{"compound": "GaBAs2", "space_group": "R3m, no. 160", "system": "(0001) biaxial strain, ε = +0.8%", "method": "PBEsol", "aggregate shear-wave velocity VS [km/s]": 3.468, "Debye temperature (elastic) [K]": 433.7}
{"compound": "hcp titanium", "method": "PBEsol", "remark": "doubtful", "phonon-limited basal-plane resistivity at room temperature [μΩ·cm]": 52.70, "lab value": "resistivity 45.35 μΩ cm (single crystal, in the basal plane, 273 K)"}
{"compound": "δ-TiH2", "space_group": "Fm-3m", "method": "PBEsol", "remark": "without LO-TO splitting", "top zone-centre optical mode [cm⁻¹]": 1312}
{"compound": "HfTiSi", "space_group": "F-43m, no. 216", "method": "PBEsol", "remark": "without LO-TO splitting", "top zone-centre optical mode [cm⁻¹]": 252}
{"compound": "AuGa2", "space_group": "Fm-3m, no. 225", "method": "PBEsol", "electron-phonon resistivity at 300 K [μΩ·cm]": 9.6, "lab value": "resistivity 13 μΩ cm (295 K, quoted from Jan et al.)"}
{"compound": "MoTaW2", "space_group": "P4/mmm, no. 123", "method": "r2SCAN", "electron-phonon resistivity at 300 K [μΩ·cm]": 4.1}
{"compound": "NbIn", "space_group": "I4_1/amd, no. 141", "system": "constrained to the NbAl lattice", "method": "PBEsol", "basal-plane ρλ [10⁻¹⁶ Ω m²]": 24.10, "out-of-plane (c-axis) ρλ product [10⁻¹⁶ Ω m²]": 13.82}
{"compound": "Cu", "space_group": "Fm-3m", "system": "-1.5% biaxial strain in the (001) plane", "method": "PBEsol", "mean atomic volume [Å^3/atom]": 11.2, "lab value": "unstrained Cu (Fm-3m): volume 11.81 Å³/atom (diffraction)"}
{"compound": "LiBeAs", "space_group": "P4/nmm, no. 129", "method": "HSE06@PBE", "calculated lowest direct bandgap [eV]": 1.965}
{"compound": "WNbGeSi3", "space_group": "P4mm, no. 99", "method": "r2SCAN", "mean atomic volume [Å^3/atom]": 14.4}
{"compound": "zinc-blende magnesium sulphide", "method": "GW (G₀W₀@PBEsol)", "calculated band gap Eg [eV]": 5.07}
{"compound": "Hf2ZrTaN4", "space_group": "I-4m2, no. 119", "method": "SevenNet-l3i5 (machine-learned potential)", "lowest q = 0 optical phonon frequency ν_opt (minus sign if imaginary) [cm⁻¹]": 80.04}
{"compound": "fluorite-type strontium chloride", "system": "1.5 GPa", "method": "PBEsol", "mean atomic volume [Å^3/atom]": 26.6, "lab value": "SrCl2 (Fm-3m) at ambient pressure: volume 28.30 Å³/atom (diffraction)"}
{"compound": "WVC2", "space_group": "P-6m2, no. 187", "method": "PBEsol", "DOS near EF (about ±0.2 eV) [states/eV per atom]": 0.498, "mean Fermi velocity ⟨vF⟩ [10⁵ m/s]": 4.807, "polycrystalline shear modulus in the Voigt-Reuss-Hill approximation [GPa]": 102.7, "VRH Young's modulus [GPa]": 275.4, "Drude plasma energy ħω_p averaged over directions [eV]": 5.639, "intraband plasma frequency ωp (E ∥ ab) [eV]": 4.347}
{"compound": "WMoSi", "space_group": "F-43m, no. 216", "method": "PET-OMat-S (machine-learned potential)", "lowest q = 0 optical phonon frequency ν_opt (minus sign if imaginary) [cm⁻¹]": 179.3}
{"compound": "SnO2", "space_group": "P-3m1", "method": "HSE06@PBE", "calculated band gap Eg [eV]": 3.36, "lab value": "SnO2 (rutile, P42/mnm): band gap 3.8 eV (powder, UV-vis-NIR diffuse reflectance)"}
{"compound": "vanadium mononitride (VN)", "space_group": "P-6m2, no. 187", "system": "constrained to the TaN lattice", "method": "RPBE+SOC", "remark": "doubtful", "DOS near EF (about ±0.2 eV) [states/eV per atom]": 0.200}
{"compound": "diamond cubic Si", "space_group": "Fd-3m", "system": "at 6 GPa", "method": "PBEsol", "VRH Poisson's ratio": 0.275, "polycrystalline longitudinal sound velocity [km/s]": 9.048, "aggregate shear-wave velocity VS [km/s]": 5.038, "Debye temperature (elastic) [K]": 626.7, "lab value": "Si (Fd-3m) at ambient pressure: longitudinal speed of sound 9101 m/s, Debye temperature 645 K (single crystal, 280 K); Si (cubic, Fd-3m) at ambient pressure: transverse speed of sound 5.3 km/s; Si (diamond, Fd-3m) at ambient pressure: Poisson's ratio 0.22 (single crystal)"}
{"compound": "HfTiWC2", "space_group": "R3m, no. 160", "method": "r2SCAN", "DOS near EF (about ±0.2 eV) [states/eV per atom]": 0.252}
{"compound": "lithium arsenide (Li3As)", "space_group": "P6_3/mmc, no. 194", "system": "+2% uniaxial deformation along [0001]", "method": "PBEsol", "ΔE vs. the undeformed cell [meV atom⁻¹]": 1.752, "applied uniaxial stress (σ > 0 for tension) [GPa]": 1.716}
{"compound": "PbZnS2", "space_group": "P-4m2, no. 115", "method": "PBEsol", "remark": "without LO-TO splitting", "top zone-centre optical mode [cm⁻¹]": 282}
{"compound": "zinc-blende ZnSe", "space_group": "F-43m, no. 216", "system": "3 GPa", "method": "Stillinger-Weber (force field)", "mean atomic volume [Å^3/atom]": 21.8, "lab value": "ZnSe (F-43m) at ambient pressure: volume 22.76 Å³/atom (diffraction)"}
{"compound": "ScY2GaN4", "space_group": "R-3m", "method": "PET-OMat-S (machine-learned potential)", "polycrystalline shear modulus in the Voigt-Reuss-Hill approximation [GPa]": 62.31, "VRH Young's modulus [GPa]": 166.4, "second-order elastic constant C11 [GPa]": 301.2, "second-order elastic constant C12 [GPa]": 125.2, "second-order elastic constant C13 [GPa]": 81.46, "second-order elastic constant C33 [GPa]": 334.6}
{"compound": "NbCu", "space_group": "P6_3/mmc, no. 194", "method": "r²SCAN+SOC", "remark": "doubtful", "DOS near EF (about ±0.2 eV) [states/eV per atom]": 0.521, "mean Fermi velocity ⟨vF⟩ [10⁵ m/s]": 2.962}